DFT results

Formula	Symmetry	System	Theory	Remark	Result	expt.
FePt3Ni4	Immm	-	vdW-DF2	doubtful: it includes the strain energy of another functional's geometry	formation enthalpy -0.03 eV per atom	-
cubic titanium trialuminide	-	-	HSE06	-	average DOS within approximately ±0.2 eV of the Fermi level 0.459 states/eV per atom; average Fermi velocity 6.253 10⁵ m/s	-
CsCl-type iron monoaluminide	-	+1.6% (111) biaxial strain, out-of-plane dimension fixed	PBEsol	-	average DOS within approximately ±0.2 eV of the Fermi level 1.139 states/eV per atom; average Fermi velocity 3.023 10⁵ m/s; spin polarization near the Fermi level -75.90 %; maximum site-projected spin moment 0.762 Bohr magnetons; E_strained − E_unstrained 8.467 meV atom⁻¹; mean in-plane stress (negative in compression) 7.035 GPa	unstrained FeAl (Pm-3m): ordered moment = 0 μB (for Fe)
CrTaNbN3	P3m1	-	PET-OMat-S (machine-learned potential)	-	single-crystal elastic constant C44 152.4 GPa; polycrystalline Poisson's ratio ν (Hill average) 0.327; polycrystalline longitudinal elastic wave velocity v_l 6.359 km s⁻¹; polycrystalline transverse sound velocity 3.223 km s⁻¹; Debye temperature from elastic wave velocities 496.9 K	-
ZrHfCu	I4mm	-	optB86b-vdW	-	computed band-gap energy 0.00 eV	-
RbZn4P3	R-3m	-	MACE-MPA-0 (machine-learned potential)	-	lowest optical phonon frequency at Γ (imaginary shown as negative) 44.36 cm^-1	-
La5SbBi4	I4/m	-	MACE-MPA-0 (machine-learned potential)	-	single-crystal elastic constant C44 22.48 GPa; polycrystalline Poisson's ratio ν (Hill average) 0.237; polycrystalline longitudinal elastic wave velocity v_l 3.472 km s⁻¹; polycrystalline transverse sound velocity 2.039 km s⁻¹; Debye temperature from elastic wave velocities 202.2 K	-
Ta4CoP	P4/mcc	-	LAK	doubtful: it includes the strain energy of another functional's geometry	formation enthalpy -0.41 eV per atom	-
KMoOsO6	P312	-	PBEsol	-	net magnetic moment μ 0.15 Bohr magnetons per atom	-
NbWAgCu	Pmm2	-	PBEsol	without LO-TO splitting	ω_max(Γ) 244 cm^-1	-
PdAu2In	P3m1	-1.5% uniaxial deformation along [11-20]	MACE-MPA-0 (machine-learned potential)	-	V/N 18.7 A^3/atom	-
gallium sesquioxide (Ga2O3)	Cmcm	constrained to the Al2O3 lattice	evGW0@r²SCAN	-	computed lowest direct bandgap 5.361 eV	unstrained Ga2O3 (β, C2/m): smallest direct gap = 4.9 eV (ARPES)
NaLiBa2Nb4O12	I4/mmm	pressure: 6 GPa	r2SCAN	-	average DOS within approximately ±0.4 eV of the Fermi level 0.175 states/eV per atom	-
Mn2GeI6	P-31m	-	rev-vdW-DF2	without LO-TO splitting	ω_max(Γ) 175 cm^-1	-
digallium pentatelluride (Ga2Te5)	I4/m	+2.25% [001]/[100] shear strain	AM05	doubtful	average electron effective mass 0.16 m0	-
Ti2CoAl5	P4/mmm	-	PBEsol	-	computed band-gap energy 0.00 eV	-